DFT results

## AlCrF₆ (R-3)
PBEsol+U results
net magnetic moment: 0.38 μB/atom

## W3Fe5 (P4/mmm)
PBEsol+SOC results
net magnetic moment: 1.18 μB/atom

## Pb4ZnCuO6 (C2/m)
PBEsol results
net magnetic moment: 0.08 μB/atom

## spinel V₂ZnO₄
TASK results
remark: not the ground state
net magnetic moment: 0.57 μB/atom

## HfFe5 (F-43m)
r²SCAN results
net magnetic moment: 1.95 μB/atom

## Sn₂PtEuSi (I4mm)
PBEsol results
net magnetic moment: 1.37 μB/atom

## MnHg₅Se₂Te₄ (P3m1)
r2SCAN+rVV10 results
remark: not the ground state
net magnetic moment: 0.41 μB/atom

## L12 Fe₃Ge
BLYP results
net magnetic moment: 1.61 μB/atom
observed: saturation moment per atom 1.65 μB (cubic L1_2 (ε1), 0 K)

## B20 manganese monogermanide
r²SCAN results
net magnetic moment: 1.26 μB/atom
observed: saturation moment per atom 1 μB (cubic B20 (FeSi type), ceramic, high-field magnetisation)

## Al₃Co₄Si (Im-3m)
LDA (VWN) results
net magnetic moment: 0.13 μB/atom

## copper stannate (Pmma)
r2SCAN+D3(BJ) results
net magnetic moment: 0.20 μB/atom

## CoV2S6 (C2/m), on the lattice of MnV2S6
r2SCAN+D3(BJ) results
net magnetic moment: 0.11 μB/atom

## VF₂Cl₂ (P2/c), P = 1.5 GPa
HISS results
net magnetic moment: 0.20 μB/atom

## Zr₂VS₆ (P-31m)
rVV10 results
net magnetic moment: 0.11 μB/atom

## NiPd₂CoFe₂ (P4mm)
rVV10 results
net magnetic moment: 1.46 μB/atom

## AgCo₂Ru (P3m1), P = 9 GPa
r²SCAN results
net magnetic moment: 0.84 μB/atom

## AlTiIrNb (F-43m)
LDA (VWN) results
remark: not the ground state
net magnetic moment: 0.37 μB/atom

## Mn₃Al₂Hf (P4/mmm)
LDA results
remark: doubtful: it relaxed to a cell whose proportions differ from the given one's by over 8%
net magnetic moment: 0.72 μB/atom

## CoMn₂Ge (F-43m)
WC results
remark: doubtful
net magnetic moment: 0.71 μB/atom
observed: saturation moment per atom 0.7475 μB (polycrystal, 5 K, SQUID)

## Ni4Au (C2/m)
r²SCAN results
net magnetic moment: 0.60 μB/atom

## MnRh (Pm-3m), +2.4% biaxial strain in the (110) plane
SCAN+rVV10 results
net magnetic moment: 2.08 μB/atom

## RhMn₂B₂ (Cmmm)
r2SCAN+rVV10 results
net magnetic moment: 1.32 μB/atom

## NiCo₂Al (P4/mmm)
LDA results
net magnetic moment: 0.67 μB/atom

## InV₃ (Pm-3n), using the Ta₃In cell parameters
MS-PBEl results
net magnetic moment: 0.55 μB/atom